Calculated properties

Q: What does LDA give for orthorhombic K₂AgTaS₄ (0 1 0) [Fddd] (10.1 Å film)?
A: The ionization energy is 5.1 eV.

Q: What does PW91 give for Pt2Mo-type VNi₂ (0 1 0) [Immm] (5.3 Å film)?
A: The work function is 4.2 eV.

Task: estimate the PET-MAD-S 1.6+D3(BJ) (machine-learned potential) result for monoclinic GeSi₂N₄ (0 1 0) [P2₁/m] (7.4 Å film).
Answer: surface energy 3.0 J/m2

Task: estimate the PBEsol result for orthorhombic TaWN₂ (1 0 0) [Imm2] (5.8 Å film).
Answer: surface energy 2.7 J/m2

Q: What does WC give for a neutral Zn interstitial in rhombohedral ordered Mg₀.₅Zn₀.₅SnO₃ [R3] (40-atom cell)?
A: The calculated widest gap near the Fermi level is 1.191 eV and the calculated gap between filled and empty levels is 0.659 eV.

Task: estimate the LDA result for α-gallium (0 1 0) (11.5 Å film) (remark: doubtful: it includes the strain energy of another functional's geometry).
Answer: surface energy 1.2 J/m2
Measurements on Ga (Cmce) find a mean surface energy of 0.77 J/m² (293 K).

Q: What does PBE+D3(BJ) give for a two-dimensional (2D) nanosheet of monoclinic ordered W₀.₅Mo₀.₅SSe [Cm] (3 layers) (remark: doubtful)?
A: The electron affinity is 3.9 eV.

Task: estimate the rev-vdW-DF2 result for GeSb2Te4 [R3m].
Answer: formation energy -0.1 eV/atom
Experiment gives GeSb2Te4 (phase not stated) a formation enthalpy of -92 kJ/mol, or -0.136 eV/atom.

Q: What does r2SCAN give for the (100) surface of CoNiGeSi [P21] (4.5 Å film)?
A: The density of states within about 0.2 eV of the Fermi level is 0.645 states/eV per atom.

Task: estimate the PBE result for LaPtGe [I41md].
Answer: formation energy -1.1 eV/atom

Task: estimate the PBE result for substitutional Pt on the Ru site (site 4 of 7) in orthorhombic Ru₅Rh [Pmm2] (10% Pt).
Answer: lattice constant a 2.729 Å, lattice constant b 12.97 Å, lattice constant c 4.732 Å, mean distance from the doped site to its 12 nearest neighbours 2.729 Å and change in volume per atom 1.141 %

Task: estimate the LDA result for substitutional In on the Ga site (site 2 of 2) in orthorhombic ordered Ga₀.₇₅Al₀.₂₅As [Pmm2] (1 in 12).
Answer: substitution energy 0.4 eV

Q: What does PBEsol give for a neutral N-site vacancy (site 2 of 2) in beta-silicon nitride [P6₃/m] (28-atom cell)?
A: The mean outward shift of the defect site's first shell of neighbours is -0.106 Å and the largest shift of a host atom is 0.214 Å.

Task: estimate the WC result for tetragonal IrPtCu₂Al₈ [P422].
Answer: calculated band gap 0.0 eV

Q: What does rev-vdW-DF2 give for hexagonal WAsBr [P6₃mc]?
A: The formation energy is -0.1 eV/atom.

Task: estimate the HSE06@PBE result for α-quartz germania (0001) (9.4 Å film).
Answer: ionization energy 9.5 eV

Q: What does HSE06 give for trigonal ordered CuGa₀.₅Al₀.₅O₂ (11-20) [P-3m1] (7.4 Å film)?
A: The ionization energy is 5.7 eV.

Task: estimate the PBE result for SnSi [P63mc].
Answer: highest zone-centre vibration of the computed cell 334.2 cm⁻¹ and energy of mixing from Si and Sn in the P63/mmc structure 148.6 meV/atom

Q: What does HSE06@PBE give for rhombohedral HfSn₃S₈ [R-3m]?
A: The calculated widest gap near the Fermi level is 1.590 eV and the calculated gap between filled and empty levels is 1.590 eV.

Q: What does MS2 give for orthorhombic ordered Ge₀.₅Si₀.₅O₂ (0 1 0) [Cmmm] (9.2 Å film)?
A: The calculated band gap is 2.5 eV.

Q: What does PBEsol give for hexagonal Pt₃In₂ (0001) [P6₃/mmc] (20.6 Å film) (remark: doubtful)?
A: The density of states within about 0.2 eV of the Fermi level is 0.321 states/eV per atom.

Task: estimate the PBE result for MnP-type chromium phosphide (1 0 0) (10.6 Å film) (remark: doubtful).
Answer: density of states within about 0.2 eV of the Fermi level 0.972 states/eV per atom

Task: estimate the PBE result for a neutral C-on-Pb antisite (next to 2 C) in tetragonal Pb₄C₃Ge [P-4m2] (32-atom cell, from the pure elements) (remark: doubtful: it includes the strain energy of another functional's geometry).
Answer: formation energy -2.1 eV

Q: What does PBEsol give for Fe3O4 [F-43m]?
A: The lattice constant a is 8.320 Å.
In experiments on it, a = 8.394 Å (diffraction).

Task: estimate the PBE result for CuAl2-type Ta2Ni [I4/mcm].
Answer: lattice constant a 6.231 Å, lattice constant c 4.864 Å, density 14.79 g/cm³, mean distance to the nearest neighbour 2.572 Å and shortest distance between two atoms 2.432 Å
As measured, Ta2Ni (I4/mcm) has a = 6.216, c = 4.872 Å (diffraction).

Q: What does TPSS give for ilmenite-type zinc metatitanate (0001) (9.4 Å film)?
A: The ionization energy is 6.4 eV.

Q: What does r2SCAN give for orthorhombic Co₂NiRuSi₈ [Pmm2]?
A: The calculated band gap is 0.0 eV.

Task: estimate the PBEsol result for tetragonal TlBiF₄ [P-42₁m].
Answer: mean electron effective mass 0.85 m_e

Task: estimate the r2SCAN result for monoclinic ordered MnSi₀.₅Ge₀.₅ (0 0 1) [P2₁] (13.8 Å film).
Answer: net magnetic moment 1.2 μB/atom

Task: estimate the PBE result for spinel CuAl₅S₈.
Answer: lattice constant a 10.02 Å

Task: estimate the LDA result for chalcopyrite copper gallium diselenide (1 1 0) (7.8 Å film).
Answer: electron affinity 4.2 eV
In the lab, CuGaSe2 (I-42d) shows an electron affinity of 4 eV.

Q: What does PBE give for TiWGe [P-62m]?
A: The density of states within about 0.2 eV of the Fermi level is 0.875 states/eV per atom.